hexagonal tungsten trioxide in No. 191 by LDA+U -> computed largest energy gap near the Fermi level 0.424 eV, computed energy separation between the highest filled and lowest empty states 0.424 eV [lab value: WO3 (P6/mmm): band gap 2.81 eV (nanostructure, UV-vis diffuse reflectance)]
Co4Ni in No. 71, (010) surface, 7.0 Å film by rVV10 -> computed band-gap energy 0.00 eV
Ba2PdZn3Ga4 in No. 115, V(Ga)⁰ defect (site 1 of 3), 30-atom cell by DFT (r2SCAN) -> mean radial displacement of the defect's first coordination shell (positive outward) 0.061 angstrom, max. displacement of host atoms 0.282 angstrom
Ge2Si5 in Cm by DFT (r2SCAN) -> length of lattice vector a 6.736 angstrom, b-axis lattice constant 3.889 angstrom, c-axis length 22.33 angstrom
Ga4Se3S in No. 8, freestanding sheet, 1 layer by DFT-LDA -> cleavage energy E_cl 0.15 J/m^2
ZnWO4 (zinc tungstate) in No. 14, (001) surface, 7.7 Å film by DFT (r2SCAN) -> ionization potential 7.41 eV
TiTaSn4 in I4/mcm, neutral Sn-on-Ti antisite, 24-atom cell by hybrid DFT (HSE06) -> density of states N(E) averaged over approximately E_F ± 0.4 eV 0.429 states/eV per atom
PtNi3 in No. 194, Co(Ni) defect, 1 in 18 by SevenNet-l3i5 (machine-learned potential) -> substitution energy 0.14 eV